DFT results

Li4FeNbW2O12 in P1
functional: r²SCAN+U
ΔEf: -2.38 eV atom⁻¹

NbTb3O7 in #63
functional: HSE
remark: 4f levels left out
calculated bandgap: 4.27 eV

Pt3Zr3Sb4 in #220, point defect H_i
functional: r²SCAN+rVV10, against HSE06's band edges
min(ET − EV, EC − ET) for the deepest defect level: 0.07 eV
depth of the donor charge transition level from the CBM: 0.07 eV
acceptor level above the VBM: 1.03 eV
formation energy of H_i⁺ at the VBM: 0.91 eV

MgB9N in #166, point defect Cl_i
functional: the study of a defect (r²SCAN, against HSE06's band edges, with one trapped carrier's self-interaction removed)
energy of formation of the defect with the Fermi energy at the gap centre, in the growth limit that favours it: 7.69 eV
energy to form the interstitial from its elemental reservoir at a mid-gap Fermi level: 5.46 eV

1T-hafnium diselenide
functional: vdW-DF-cx
ΔEf: -1.33 eV atom⁻¹

Ba2LaNbO6 in C2/m
functional: r²SCAN
volume per atom: 16.2 Å^3/atom
expt.: volume 16.10 Å³/atom (diffraction)

BiAg2SbSe4 in #119
functional: r²SCAN+rVV10
theoretical density: 7.47 g/cm³
energy above the lowest-energy combination of other phases: 40 meV/atom
cohesive energy: 3.05 eV atom⁻¹
Fermi-level density of states: 0.08 per eV per atom

Ga4Ba5Se10 in #67
functional: r²SCAN
magnetic moment: 0.00 μB per atom

Al2Mo in #180
functional: r²SCAN
magnetic moment: 0.00 μB per atom

HgMg2Se3 in #9
functional: a fit to the RPA's screening (on r²SCAN's bands)
screening parameter μ: 1.14 Å⁻¹

GaInZn2O5 in #194
functional: DD-r²SCANH with spin-orbit coupling
calculated bandgap: 4.03 eV
expt.: band gap 3.23 eV (powder, optical gap)

zinc cyanamide in #122
functional: NEVPT2
Co(II) ⁴T1(F) d–d band energy: 0.936 eV
⁴T1(P) crystal-field transition energy of divalent cobalt: 2.48 eV

CaAuCd in Pnma
functional: r²SCAN
bulk modulus B: 61 GPa

La2LiS3 in #62
functional: r²SCAN
elongation of the equilibrium crystal shape: 1.15
Wulff shape flatness: 1.024
fractional area of the dominant set of symmetry-equivalent faces on the Wulff polyhedron: 29 %
Wulff-averaged surface energy: 0.68 J m-2
formation energy of a 5-nanometer particle: -2.111 eV atom⁻¹
sphericity Ψ of the equilibrium particle shape: 0.91

L21 AlFeCo2(111)
functional: r²SCAN
E_surf: 2.90 J m-2

Mn15Sr8NaSb16 in #8
functional: r²SCAN+rVV10
ΔEf: -0.66 eV atom⁻¹

RhRu5 in #8, dilute Co solute
functional: r²SCAN
ΔH_sol(Co): 0.51 eV
Co solution enthalpy at saturation: 0.54 eV
lattice volume change per dissolved cobalt atom: -2.0 Å³

YKGeS4 in #4
functional: r²SCAN
shear modulus of elasticity: 16 GPa
elastic modulus (E): 39 GPa

BiDy3O3 in #12
functional: r²SCAN+rVV10
theoretical density: 9.53 g/cm³
energy above the lowest-energy combination of other phases: 21 meV/atom

sodium aluminum sulfate in #12
functional: r²SCAN+rVV10
bulk modulus B: 58 GPa

Ti9PbO20 in #12
functional: r²SCAN
theoretical density: 4.91 g/cm³
energy above the lowest-energy combination of other phases: 33 meV/atom
cohesive energy: 6.45 eV atom⁻¹

MgC2 in P42/mnm
functional: RPA on RPBE's orbitals, for r²SCAN+rVV10's lowest face
RPA surface energy: 0.44 J m-2

Hf2Nb3Si4 in P21/c
functional: r²SCAN
γ (most stable face and termination): 2.00 J m-2
work function Φ for the most stable facet and termination: 4.75 eV

Ga2BaSe4 in #66
functional: r²SCAN+rVV10
elongation of the equilibrium crystal shape: 1.67
Wulff shape flatness: 1.04
fractional area of the dominant set of symmetry-equivalent faces on the Wulff polyhedron: 46 %
Wulff-averaged surface energy: 0.45 J m-2
formation energy of a 5-nanometer particle: -1.165 eV atom⁻¹
sphericity Ψ of the equilibrium particle shape: 0.89

V2Ru3Be in P-3m1, (02-21) surface
functional: r²SCAN
E_surf: 3.29 J m-2

1T-PtS2 in P-3m1
functional: r²SCAN+D4
volume per atom: 18.9 Å^3/atom
expt.: volume 18.26 Å³/atom (diffraction)

HgS2O7 in P-1
functional: r²SCAN
ΔEf: -1.15 eV atom⁻¹

yavapaiite-type BaZrP2O8
functional: HSE
calculated bandgap: 6.17 eV

NiCd11Hg12O24 in #12
functional: r²SCAN
remark: the magnetic order is undecided
largest atom-resolved magnetic moment: 1.63 μB
spontaneous magnetization: 0.03 T
energy by which FM order is favored over the best competing order: 0.0 meV per magnetic atom

BiGeTe3 in P-31m
functional: QSGW
Eg^dir (QSGW): 0.91 eV

SnIn2Te in #63
functional: r²SCAN+rVV10
theoretical density: 6.82 g/cm³
energy above the lowest-energy combination of other phases: 106 meV/atom
cohesive energy: 2.93 eV atom⁻¹
Fermi-level density of states: 0.33 per eV per atom

matlockite-type barium fluorochloride in #129
functional: HSE
calculated smallest direct gap: 6.81 eV